trigonal Hf2Zr2SSe7 (P3m1, #156) (+3% (0001) biaxial strain) was studied in LDA, where its calculated E_g (direct) equals 0.894 eV.

Within HSE06+D3, trigonal InGa2TeSe2 (P3m1, #156) (-2% (0001) biaxial strain) is found to have a calculated E_g (direct) of 1.395 eV, a strain energy per atom of 7.417 meV per atom and a mean in-plane stress (negative in compression) of -2.054 GPa.

Within LDA, MgC2 (P42/mnm) (+1.5% biaxial strain in the (100) plane) is found to have a calculated E_g (direct) of 2.866 eV.

Within rVV10, monoclinic C6H9N3S2 (P21, #4) (-2.4% (001) biaxial strain) (remark: doubtful: the cell isn't fully relaxed) is found to have a calculated E_g (direct) of 1.644 eV.

When MgTe (F-43m) is measured, the band gap is 3.5 eV (quoted in the Experimental column of Table 1). rhombohedral MgTe (magnesium telluride) (R-3m, #166) was studied in HSE12s, where its calculated E_g (direct) equals 2.841 eV and its reciprocal of the direction-averaged inverse hole effective mass equals 0.454 m0.

Experimentally, unstrained ZrNCl (R-3m) has a smallest direct gap of 3.4 eV (at an unstated temperature, by optical absorption). Within PBEsol, tetragonal ZrNCl (zirconium nitride chloride) (P4/nmm, #129) (lattice fixed to that of UNCl) is found to have a calculated E_g (direct) of 2.105 eV.

monoclinic BaP2O6 (barium metaphosphate) (C2/c, #15) was studied in HSE06, where its calculated E_g (direct) equals 7.250 eV.

Within BEEF-vdW, tetragonal KHBr2 (I4/mcm, #140) is found to have a calculated E_g (direct) of 4.549 eV.

Within r²SCAN, monoclinic Li2PbGeS3Se (Cm, #8) is found to have a calculated E_g (direct) of 2.540 eV.

Mg2YBiO6 (R3) was studied in LDA, where its calculated E_g (direct) equals 2.051 eV.

Within LDA, monoclinic RbLi3In4H4 (Pm, #6) (remark: doubtful: the gap is so narrow that the bands may be crossed or inverted) is found to have a calculated E_g (direct) of 0.125 eV.

Experiment gives CdS (P63mc) a band gap of 2.42 eV. rhombohedral CdS (cadmium sulfide) (R3m, #160) was studied in HSE06, where its calculated E_g (direct) equals 2.173 eV.

orthorhombic SbF3 (antimony trifluoride) (Ama2, #40) was studied in GW (G0W0@r2SCAN), where its calculated E_g (direct) equals 7.599 eV and its median optical transition energy E_med equals 10.80 eV.

Within LDA, LaYScAlO6 (R3) (-1% uniaxial strain along [11-20]) is found to have a calculated E_g (direct) of 4.300 eV.

SrZrP2O8 (P-3m1) was studied in WC, where its calculated E_g (direct) equals 3.872 eV.

Within HSE06@PBE, orthorhombic W3MoSe6Te2 (Pmm2, #25) is found to have a calculated E_g (direct) of 1.317 eV.

When unstrained InF3 (R-3c) is measured, the band gap is 8.2 eV. rhombohedral InF3 (indium fluoride) (R-3c, #167) (-3% (0001) biaxial strain, out-of-plane dimension fixed) was studied in r²SCAN, where its calculated E_g (direct) equals 5.123 eV.

Within GW (G0W0@r2SCAN), orthorhombic CBr2S4 (Pna21, #33) is found to have a calculated E_g (direct) of 3.427 eV.

In experiments on unstrained InGaS3 (P61), the band gap is 2.73 eV (imaging spectroscopic ellipsometry). Within HSE06, hexagonal InGaS3 (P61, #169) ([0001] axis strained by -4.5%, remaining dimensions unchanged) is found to have a calculated E_g (direct) of 3.356 eV, a strain energy per atom of 11.13 meV per atom and a longitudinal stress in uniaxial tension (+) or compression (−) of -3.210 GPa.

As measured, Xe (Fm-3m) has a band gap of 9.3 eV (exciton series limit in absorption and reflection). Within HSE06+D3, fcc Xe (Fm-3m) is found to have a calculated E_g (direct) of 7.383 eV and a reciprocal of the direction-averaged inverse hole effective mass of 1.978 m0.

PbZrO3 (R-3) was studied in GW (G0W0@r2SCAN), where its calculated E_g (direct) equals 4.848 eV.

In experiments on unstrained SnSe (orthorhombic (GeS-type, Pnma)), the smallest direct gap is 1.07 eV (single crystal, 20 K, photoreflectance). Within HSE06, orthorhombic tin selenide (Pnma, #62) (applied [100]–[001] shear of +2.25%) is found to have a calculated E_g (direct) of 1.406 eV.

Within HSE06, monoclinic Zn2SnO4 (zinc orthostannate) (C2/m, #12) is found to have a calculated E_g (direct) of 3.020 eV.

In experiments on unstrained InTe (tetragonal TlSe-type, I4/mcm), the band gap is 0.4 eV (77 K, scanning tunnelling spectroscopy). Within r²SCAN, tetragonal InTe (I4/mcm) (-1.6% biaxial strain in the (100) plane) (remark: doubtful: the gap is so narrow that the bands may be crossed or inverted) is found to have a calculated E_g (direct) of 0.157 eV.